Task: estimate the DFT-PBEsol result for Zr2TiAg3 [P4/mmm].
Answer: lowest zone-centre optic mode frequency (negative when imaginary) 72.34 cm-1

Task: estimate the SevenNet-0+D3(BJ) (machine-learned potential) result for beta-GaS [P63/mmc] (at 2 GPa).
Answer: volume 20 Å^3/atom
Experimentally, GaS (P63/mmc) at ambient pressure has a volume of 21.57 Å³/atom (diffraction).

Task: estimate the DFT (LDA) result for BaLaTi2N5 [P4/mmm] (+1.5% uniaxial strain along [001]).
Answer: calculated E_g 0.0 eV

Task: estimate the HSE12s result for Mo5Ir3Ni2 [Cm] (at 10 GPa).
Answer: DOS near E_F (about ±0.2 eV) 0.622 states/eV per atom

Task: estimate the RPA@r²SCAN result for H4CdO2F2 [C2/m].
Answer: formation energy per atom -1.5 eV atom⁻¹

Q: What does hybrid DFT (HSE06) give for cubic Laves phase uranium dialuminide (+3% strain along [001], no Poisson relaxation)?
A: The magnetic moment per atom is 1.1 μ_B/atom.

Task: estimate the HSE06+D3 result for In2GaTeSe2 [Cm].
Answer: volume 31 Å^3/atom

Q: What does SCAN give for Ta2RuCo3 [R-3m] (remark: doubtful: it includes the strain energy of another functional's geometry)?
A: The formation energy per atom is -0.1 eV atom⁻¹.

Q: What does MACE-MPA-0 (machine-learned potential) give for Al2Ir [I4_1/amd]?
A: The lowest zone-centre optic mode frequency (negative when imaginary) is 24.57 cm-1.

Task: estimate the MACE-MPA-0 (machine-learned potential) result for YNbS4 [C2/c].
Answer: formation energy per atom -1.3 eV atom⁻¹

Task: estimate the hybrid DFT (HSE06) result for CdZn2O3 [P3m1].
Answer: calculated E_g 1.2 eV

Task: estimate the N12 result for C4H4TlI3N2 [P-1] (at 2 GPa) (remark: doubtful).
Answer: conduction-band effective mass 1.21 m₀

Q: What does PET-MAD-S 1.6 (machine-learned potential) give for TaTi3C4 [Pm-3m] (lattice fixed to that of Hf3TaC4)?
A: The polycrystalline longitudinal sound velocity is 7.271 km/s, the isotropic aggregate V_S is 4.590 km/s and the elastic-constant Debye temperature T_D is 655.5 K.

Q: What does DFT (r2SCAN) give for In5HfN6 [C2/m]?
A: The mass per unit volume is 8.933 g/cm³, the average distance from each atom to its closest neighbor is 2.283 Å, the lattice parameter a is 5.793 Å, the b is 9.943 Å, the lattice parameter c is 5.750 Å and the lattice angle β of the conventional cell is 110.1 deg.

Task: estimate the hybrid DFT (HSE06) result for ordered CuIn0.5Al0.5SSe [P1] (at 6 GPa).
Answer: lattice parameter a 5.431 Å, b 5.433 Å, lattice parameter c 6.623 Å, mass per unit volume 5.106 g/cm³, average distance from each atom to its closest neighbor 2.289 Å and minimum distance from Al to its nearest neighbors 2.226 Å

Task: estimate the r²SCAN+rVV10 result for Ag6Si [R-3m].
Answer: volume 17 Å^3/atom